formula, symmetry, system, theory, theoretical Eg (direct) [eV], experiment
2H-CuGaO2, P63/mmc, -0.5% biaxial strain in the (0001) plane, GW (G₀W₀@PBE), 2.678, "unstrained CuGaO2 (Pna21): band gap = 1.47 eV (powder, diffuse reflectance absorption edge)"